Calculated properties

| Compound | Symmetry | System | Functional | Volume [Å³ per atom] | experiment |
|---|---|---|---|---|---|
| Ta₂CrN₃ | P6̄2m | - | LAK | 11.1 | - |
| ordered GeCd₀.₅Zn₀.₅O₂ | Pm | - | MACE-MPA-0 (machine-learned potential) | 15.0 | - |
| ordered Mg₀.₅Zn₀.₅Se₀.₅Te₀.₅ | Pmm2 | +0.5% equibiaxial strain in (001) | DFT (PBEsol) | 27.3 | - |
| W | Im-3m | - | GFN1-xTB (tight binding) | 17.1 | volume 15.85 Å³/atom (298 K, diffraction) |
| rock-salt caesium chloride | Fm3̄m | - | RPBE | 48.8 | volume 43.24 Å³/atom (diffraction) |
| Pr2O2Se | P-3m1 | - | SevenNet-l3i5 (machine-learned potential) | 20.3 | volume 19.66 Å³/atom (diffraction) |
| Pb₆S₃Se₂Te | P4/mmm | pressurized to 2 GPa | PET-OMAD-S (machine-learned potential) | 27.1 | - |
| Hf₂TiNbN₄ | Imma | 62% unlike-species pairs, Imma ordering | DFT (PBE) | 11.0 | - |
| Ta₅V₂C₆Si | R3m | +1% equibiaxial strain in (0001) | DFT (PBEsol) | 11.4 | - |
| palladium ditelluride (PdTe₂) | Pa3̄ | - | r2SCAN meta-GGA | 24.7 | PdTe2 (P-3m1): volume 23.90 Å³/atom (113 K, diffraction) |
| 3C-gallium monophosphide | - | +2% equibiaxial strain in (110) | DFT (PBEsol) | 20.7 | unstrained GaP (F-43m): volume 20.24 Å³/atom (diffraction) |
| ordered Hf₀.₅Ti₀.₅O₂ | I4₁md | - | DFT (PBE) | 11.7 | - |